According to PBEsol, wolframite-type NiMoO4 (5 GPa) has a largest atomic spin magnetic moment of 1.431 μB. Experimentally, NiMoO4 (C2/m) at ambient pressure has an ordered moment of 1.62 μB (for Ni, 1.5 K, neutron powder diffraction).

At the HSE06 level, TlNiAlF6 in P312, trigonal ((0001) in-plane biaxial strain of +3.6%, no out-of-plane cell relaxation) shows a largest atomic spin magnetic moment of 1.809 μB, a strain-induced change in total energy of 14.38 meV/atom and a half-trace of the in-plane stress tensor (compression negative) of 4.301 GPa.

According to HSE06, K2CoTe2 in Ibam (spins alternating (010) planes) has a largest atomic spin magnetic moment of 2.454 μB.

At the BEEF-vdW level, MgCo3V4O12 in Im-3, cubic shows a largest atomic spin magnetic moment of 1.504 μB.

According to optB88-vdW, La2FeAlO6 in C2/m (+1% biaxial strain in the (001) plane) has a largest atomic spin magnetic moment of 3.916 μB.

According to r2SCANh, trirutile Ta2VO6 (remark: not the ground state) has a largest atomic spin magnetic moment of 2.508 μB and a median ħω of optical transitions of 6.172 eV.

At the r2SCAN level, hexagonal Gd2O3 in P-3m1 shows a largest atomic spin magnetic moment of 6.750 μB.

At the HSE06 level, Mo4GaTe4Se4 in F-43m, cubic ((001) in-plane biaxial strain of -0.75%) shows a largest atomic spin magnetic moment of 0.237 μB.

According to HSE06, La4Ni3PdO10 in P-1, triclinic has a largest atomic spin magnetic moment of 1.711 μB.

According to rVV10, NdOI in P4/nmm, tetragonal has a largest atomic spin magnetic moment of 2.876 μB, an electronic density of states near the Fermi level (within about 0.2 eV) of 1.483 states/eV per atom and a DOS spin polarization near E_F of 100 %.

At the PBEsol level, CrGaB2O6 in R-3, rhombohedral (spiral order, spins rotating in 120° steps) shows a largest atomic spin magnetic moment of 2.800 μB and an E − E(FM start) of 0.977 meV per Cr atom.

According to WC, Ni2GeO4 in Fd-3m, cubic (2.5 GPa) has a largest atomic spin magnetic moment of 1.574 μB. When Ni2GeO4 (spinel, Fd-3m) at ambient pressure is measured, the ordered moment is 2.2 μB (for Ni, neutron diffraction).

At the PBEsol+SOC level, C4H10Br2CuN10 in P-1 shows a largest atomic spin magnetic moment of 0.480 μB and a largest magnitude of the atomic orbital moment μ_L of 0.016 μB.

At the PBEsol level, CaFeOTe in P21/m, monoclinic ((001) in-plane biaxial strain of -2%) shows a largest atomic spin magnetic moment of 3.089 μB, a strain-induced change in total energy of 7.286 meV/atom and a half-trace of the in-plane stress tensor (compression negative) of -3.038 GPa.

According to HSE06, TiRuO4 in C2/m, monoclinic has a largest atomic spin magnetic moment of 1.488 μB.

At the vdW-DF-cx level, Ba2MnB2O6 in C2/m, monoclinic (collinear AFM, moments changing sign from one (110) plane to the next) shows a largest atomic spin magnetic moment of 4.540 μB.

According to HSE06, Y2CoWO6 in R-3, rhombohedral (FM) has a largest atomic spin magnetic moment of 2.028 μB.

According to HSE06, MnHfF6 in Fm-3m, cubic (parallel (FM) spin order) has a largest atomic spin magnetic moment of 4.667 μB.

According to mBJ, RaMoF6 in R-3m has a largest atomic spin magnetic moment of 1.776 μB.

At the HLE17 level, MoSn2O6 in P42/mnm shows a largest atomic spin magnetic moment of 1.803 μB and a median ħω of optical transitions of 6.415 eV.

According to r2SCAN, Pb2V3O8 in C2/m, monoclinic has a largest atomic spin magnetic moment of 1.072 μB.

According to PBEsol+SOC, MnCo2Ge in Fm-3m, cubic ((001) in-plane biaxial strain of -3%) has a largest atomic spin magnetic moment of 2.965 μB and a largest magnitude of the atomic orbital moment μ_L of 0.026 μB. Measurements on unstrained MnCo2Ge (Fm-3m) find an ordered moment of 3.25 μB (for Mn, XMCD).

According to r2SCAN+D3(BJ), C6H16CoN10O8 in P-1 (+3.6% biaxial strain in the (001) plane, other dimensions held) has a largest atomic spin magnetic moment of 2.685 μB.

At the HSE06 level, GaCoF6 in R-3, rhombohedral (10 GPa) shows a largest atomic spin magnetic moment of 3.331 μB.